Calculated properties

According to HSE06+D3(BJ), NbMoWSSe₅ (Cm) (+3.6% (001) biaxial strain) has a calculated electronic band gap of 0.0 eV.
According to DFT-PBEsol, Sc4ZrFe5 (P4/mmm) (at 6 GPa) has a DOS near E_F (about ±0.2 eV) of 1.195 states/eV per atom and a maximum spin magnetic moment on a single atom of 0.890 μB.
At the DFT (LDA) level, NbO₂ (Fm-3m) (remark: doubtful: it includes the strain energy of another functional's geometry) shows an energy relative to the I41/a phase of 145.3 meV/atom.
According to DFT-HSE06, Fe4CoRh (F-43m) has a bulk modulus of 156 GPa.
According to r2SCAN+D3(BJ), Au₂ClF₃ (P-1) (remark: doubtful: it includes the strain energy of another functional's geometry) has a ΔE_f of -0.8 eV/atom.
At the DFT-PBEsol level, ordered Ta₂In₀.₅Ga₀.₅ (C2/m) (remark: doubtful: the average over energy may be far from the value at the Fermi level itself, and can even change the other way) shows a DOS near E_F (about ±0.2 eV) of 0.809 states/eV per atom.
At the DFT-r2SCAN level, Hf₂TiNi₄Ge₄ (Immm) shows a cell volume per atom of 14 A^3/atom.
At the DFT-r2SCAN level, V2Ir5Mn (Amm2) (remark: doubtful) shows a DOS near E_F (about ±0.2 eV) of 0.598 states/eV per atom, a near-E_F spin polarization of -17.48 % and a maximum spin magnetic moment on a single atom of 3.293 μB.
According to MS1, CrPt9Au2 (P4/mmm) (on the lattice of CrPt9Cu2) has a net magnetic moment μ of 0.2 μ_B/atom.
At the DFT-PBEsol level, Li₂MoS₄ (Fd-3m) shows a m_e* of 0.60 m0.
According to EAM (force field), Ti2Co3NiAl10 (Amm2) (+0.8% uniaxial strain along [010]) (remark: doubtful: it relaxed to a cell whose proportions differ from the given one's by over 8%) has a strain-induced change in total energy of 0.301 meV/atom and a uniaxial stress (tension positive) of 0.774 GPa.
According to DFT-PBEsol, Cu₂TeSe₆ (P-31m) has a cell volume per atom of 20 A^3/atom.
According to DFT-HSE06, CoAg (R-3m) (pressure: 8 GPa) has a net magnetic moment μ of 1.0 μ_B/atom.
According to DFT-r2SCAN, ReSnTeS₂Se (Cm) has a DOS near E_F (about ±0.4 eV) of 0.372 states/eV per atom.
At the MACE-MPA-0 (machine-learned potential) level, alpha-Ga₄GeO₈ (+3% strain along the [010] axis, no transverse cell relaxation) shows a strain-induced change in total energy of 10.06 meV/atom and a uniaxial stress (tension positive) of 9.274 GPa.
According to DFT (LDA), Cr2MoZn12 (I4/m) has a net magnetic moment μ of 0.5 μ_B/atom.
According to DFT-PBEsol, Mn₄WIn₃ (P4/mmm) has a mass density of 10.15 g/cm3, a ⟨d_NN⟩ of 2.687 Å, a lattice parameter along the a axis of 2.999 Å, a c of 13.62 Å and a mean first-shell distance ⟨R⟩ for the Mn site of 2.812 Å.
At the PET-MAD-S 1.6 (machine-learned potential) level, CdSnGePAs (P1) shows a minimum optical phonon frequency ω_min at the Γ point (imaginary modes negative) of 44.60 1/cm.
At the PET-OMat-S (machine-learned potential) level, Fe₅Co₂Ni (I4/mmm) (+2% (001) biaxial strain) shows a cell volume per atom of 12 A^3/atom.
At the DFT-HSE06 level, BaPtAl₂ (Cmcm) shows a cell volume per atom of 24 A^3/atom.
At the MACE-MPA-0 (machine-learned potential) level, β-AgLi (Pm-3m) shows a cell volume per atom of 16 A^3/atom. When it is measured, the volume is 15.90 Å³/atom (diffraction).
According to DFT-PBEsol, ordered ScHf₂.₅Zr₀.₅N₄ (I4/mmm) (-2% (110) biaxial strain) has a DOS near E_F (about ±0.4 eV) of 0.273 states/eV per atom, a strain-induced change in total energy of 20.48 meV/atom and a ⟨σ_∥⟩ (tension positive) of -15.07 GPa.
At the MACE-MPA-0 (machine-learned potential) level, InGa2Te4 (Pm) (remark: doubtful: it includes the strain energy of another functional's geometry) shows a ΔE_f of -0.3 eV/atom.
According to DFT-HSE06, ZrS (P4/nmm) (-3% (110) biaxial strain) has a calculated electronic band gap of 0.0 eV. In experiments on unstrained ZrS (NaCl type, Fm-3m), the band gap is 0 eV (a metal, no gap).
According to r2SCAN+rVV10, V₂GaB (P6₃/mmc) (lattice fixed to that of V₂GaC) has a DOS near E_F (about ±0.2 eV) of 0.306 states/eV per atom.
According to r2SCAN+rVV10, ordered CoIr₂Ga₀.₅Al₀.₅ (P4/mmm) has a calculated electronic band gap of 0.0 eV.
According to DFT-PBEsol, CdMnS2 (Cm) (+0.5% biaxial strain in the (100) plane) has a distance from Cd to its farthest first-shell neighbor of 2.529 Å and a strain along the (100) plane normal of -0.500 %.
According to DFT-r2SCAN, NbCo₆Ti₅ (Cmmm) (pressure: 2 GPa) has a near-E_F spin polarization of 66.81 % and a maximum spin magnetic moment on a single atom of 1.435 μB.
At the DFT-HSE06 level, Hg₇Cu (Fmmm) shows a cell volume per atom of 23 A^3/atom.
At the PBE0 level, PdHgF6 (R-3) shows a calculated electronic band gap of 4.2 eV.
At the DFT-r2SCAN level, As3N5 (C2/c) (at 5 GPa) shows a calculated E_g (direct) of 2.621 eV.
According to DFT-PBEsol, ordered Zn₀.₅Cd₀.₅Sn₂O₃ (Pm) has a cell volume per atom of 18 A^3/atom.